In experiments on PbS (Fm-3m), the volume is 26.06 Å³/atom (250 K, diffraction). According to DFT (r2SCAN), rock-salt PbS has a mean atomic volume of 27 Å³ per atom.
According to DFT (LDA), orthorhombic W$_2$V$_2$CN$_3$ (Cmmm) has an E$_{form}$ of -0.6 eV/atom.